Simulation summary

Q: What does r2SCAN meta-GGA give for Cu2GaAlO4 [P-3m1]?
A: The calculated smallest direct gap is 2.648 eV.

Task: estimate the DFT (PBEsol) result for K2TaNbO6 [Pm] (-0.75% biaxial strain in the (001) plane) (remark: without LO-TO splitting).
Answer: highest zone-center phonon 831 cm⁻¹

Task: estimate the PET-OMat-S (machine-learned potential) result for Ruddlesden-Popper Ba2PbO4 [I4/mmm, No. 139].
Answer: volume 18.5 Å³ per atom
Measurements on Ba2PbO4 (I4/mmm) find a volume of 17.44 Å³/atom (diffraction).

Q: What does DFT (PBEsol) give for PbCdSSe [P63mc] (-0.75% uniaxial strain along [0001])?
A: The calculated band gap is 1.01 eV.

Q: What does rigid-ion Morse (force field) give for monoclinic MgZn2O3 [C2/m, No. 12] ([100] axis strained uniaxially by +1.6%)?
A: The volume is 9.3 Å³ per atom.

Task: estimate the PET-OMAD-S (machine-learned potential) result for trigonal Ga5AlN5P [P3m1, No. 156] (+4.5% biaxial strain parallel to (0001), zero out-of-plane strain).
Answer: energy relative to the unstrained cell 52.53 meV/atom and mean in-plane stress, positive in tension 13.60 GPa

Task: estimate the HSE06@PBE result for trigonal Cd5HgS2Se4 [P3m1, No. 156] ((0001) in-plane biaxial strain of +0.8%).
Answer: calculated smallest direct gap 1.046 eV

Q: What does PET-MAD-S 1.6 (machine-learned potential) give for PdAu2In2Sb [P-4m2] (remark: without LO-TO splitting)?
A: The highest zone-center phonon is 159 cm⁻¹.

Task: estimate the DFT (PBE) result for GeSi6C6Sn [R3m].
Answer: lattice constant a 3.225 Å, lattice constant c 58.06 Å, density 4.114 g/cm³, mean distance to the nearest neighbour 1.944 Å, shortest distance from Si to its first shell of neighbours 1.845 Å and longest distance from Si to its first shell of neighbours 1.959 Å

Task: estimate the r2SCAN meta-GGA result for cubic Rh [Fd-3m, No. 227] (remark: doubtful).
Answer: bulk modulus 223 GPa
Experiment gives Rh (fcc, Fm-3m) a bulk modulus of 282 GPa.

Q: What does PET-OMAD-S (machine-learned potential) give for HfNbTi2Si4 [Pmmm] (at 2.5 GPa)?
A: The volume is 15.1 Å³ per atom.

Task: estimate the MACE-MPA-0 (machine-learned potential) result for InCu7O4 [P2/m].
Answer: bulk modulus 67 GPa

Task: estimate the LAK result for orthorhombic Lu2ScNb [Pmm2, No. 25] (lattice fixed to that of Y2ScNb).
Answer: density of states within about 0.2 eV of the Fermi level 0.979 states/eV per atom and mean Fermi velocity 2.398 10⁵ m/s

Task: estimate the PET-OMat-S (machine-learned potential) result for Sr2MnCoO6 [P4/mmm] (-1.5% biaxial strain in the (110) plane).
Answer: energy relative to the unstrained cell 4.189 meV/atom and mean in-plane stress, positive in tension -4.022 GPa

Q: What does SevenNet-l3i5 (machine-learned potential) give for hexagonal ordered WS1.5Se0.5 [P-6m2, No. 187] (P-6m2 atomic arrangement with 20% mixed pairs) (remark: doubtful: it includes the strain energy of another functional's geometry)?
A: The formation energy is -0.75 eV per atom.

Q: What does DFT (PBE) give for tetragonal HfSiO4 [I-4m2, No. 119] (remark: without LO-TO splitting)?
A: The highest zone-center phonon is 781 cm⁻¹.
In the lab, HfSiO4 (I41/amd) shows a highest zone-centre phonon of 1022 cm⁻¹ (powder, Raman spectroscopy).

Task: estimate the EAM (force field) result for hexagonal Mg2Co [P6222, No. 180] (remark: doubtful: it relaxed to a cell whose proportions differ from the given one's by over 8%).
Answer: lowest optical phonon at the zone centre (negative if imaginary) 34.31 cm⁻¹

Q: What does SevenNet-l3i5 (machine-learned potential) give for cubic ZrIr4Al [F-43m, No. 216]?
A: The volume is 16.7 Å³ per atom.

Q: What does PET-OMAD-S (machine-learned potential) give for rhombohedral La2NiZnS6 [R-3, No. 148] (at 4 GPa)?
A: The volume is 18.2 Å³ per atom.

Task: estimate the BLYP result for cristobalite-type AlPO4 [I-4, No. 82].
Answer: hole mass (harmonic mean over directions) 3.270 m_e, shear modulus (Hill average) 24.79 GPa, Young's modulus (Hill average) 54.70 GPa, elastic constant C11 73.04 GPa and elastic constant C12 -27.40 GPa
In experiments on AlPO4 (berlinite, P3121), the shear modulus is 33 GPa (single crystal, 298 K, isotropic average).

Q: What does MACE-MPA-0 (machine-learned potential) give for CuZn2O3 [Cm]?
A: The shear modulus (Hill average) is 28.27 GPa and the Young's modulus (Hill average) is 78.78 GPa.

Task: estimate the DFT (PBEsol) result for orthorhombic WFe [Cmmm, No. 65] ([001] axis strained uniaxially by +2%).
Answer: calculated band gap 0.00 eV

Task: estimate the DFT-LDA result for orthorhombic Ti2MoWCN [Imm2, No. 44] ((001) in-plane biaxial strain of +1%).
Answer: density of states within about 0.2 eV of the Fermi level 0.859 states/eV per atom

Q: What does DFT (PBEsol) give for karrooite (MgTi2O5) [Cmcm, No. 63]?
A: The volume is 11.3 Å³ per atom.
In experiments on it, the volume is 11.37 Å³/atom (diffraction).